DFT results

IrSe2 (Pnma, No. 62) by DFT-HSE06 → volume 19.5 Å³/atom; vs measured: volume = 19.35 Å³/atom (diffraction)
CuAl2O4 (Fd-3m) by rVV10 → volume 9.8 Å³/atom; vs measured: volume = 9.40 Å³/atom (diffraction)
monoclinic CuF2 (P21/c, No. 14) by BEEF-vdW → volume 12.9 Å³/atom; vs measured: volume = 11.57 Å³/atom (diffraction)
Heusler Ru2TiSi by RPBE → volume 13.7 Å³/atom
TlHgCl3 (Pnma, No. 62) by r2SCAN-L → volume 28.5 Å³/atom
Li2WO4 (R-3) by rev-vdW-DF2 → volume 13.7 Å³/atom; vs measured: volume = 13.61 Å³/atom (diffraction)
GdSi (Pnma) by vdW-DF-cx → volume 21.8 Å³/atom; vs measured: volume = 22.12 Å³/atom (diffraction)
Rh2S3 (Pbcn, No. 60) by r2SCAN0 → volume 15.4 Å³/atom; vs measured: volume = 15.54 Å³/atom (diffraction)
BiCuOSe (P4/nmm, No. 129) by r2SCAN+D4 → volume 17.1 Å³/atom
B2 YAu by rVV10 → volume 23.8 Å³/atom; vs measured: volume = 22.54 Å³/atom (diffraction)
bismuthinite (Bi2S3) by MACE-MPA-0 (a learned potential that was trained on PBE), at its own relaxed structure and not DFT's → volume 26.4 Å³/atom; vs measured: volume = 25.11 Å³/atom (diffraction)
geikielite (MgTiO3) (R-3) by DFT-PBE → volume 10.5 Å³/atom; vs measured: volume = 10.25 Å³/atom (diffraction)
Rb2ZrF6 (P-3m1) by optB86b-vdW → volume 17.2 Å³/atom; vs measured: volume = 17.60 Å³/atom (diffraction)
TlCl (Pm-3m) by PBE+D3 (remark: D3 may have made this false) → volume 30.1 Å³/atom; vs measured: volume = 29.68 Å³/atom (diffraction)
Rb3Ti3O(PO4)3(P2O7) (Pca21) by HSEsol → volume 13.6 Å³/atom
gamma-CsPbI3 (Pnma, No. 62) by PBE0 → volume 49.3 Å³/atom; vs measured: volume = 47.46 Å³/atom (295 K, diffraction)
ErPt3 (Pm-3m) by vdW-DF3-opt2 → volume 16.8 Å³/atom; vs measured: volume = 16.63 Å³/atom (diffraction)
galena (PbS) (Fm-3m, No. 225) by PBE0 → volume 26.6 Å³/atom; vs measured: volume = 26.06 Å³/atom (250 K, diffraction)
rock-salt NaF (Fm-3m, No. 225) by r2SCAN+D3 → volume 11.9 Å³/atom; vs measured: volume = 12.44 Å³/atom (303 K, diffraction)
Mg3Cd (P63/mmc) by vdW-DF2 → volume 22.9 Å³/atom
CuSO4 (Pnma, No. 62) by rVV10 → volume 11.7 Å³/atom; vs measured: volume = 11.30 Å³/atom (diffraction)
gamma-CuI by BLYP → volume 30.5 Å³/atom; vs measured: volume = 27.74 Å³/atom (diffraction)
wurtzite CdSe (P63mc, No. 186) by vdW-DF3-opt2 → volume 28.8 Å³/atom; vs measured: volume = 28.05 Å³/atom (diffraction)
CaMgSi (Pnma, No. 62) by B3LYP → volume 23.2 Å³/atom; vs measured: volume = 22.68 Å³/atom (100 K, diffraction)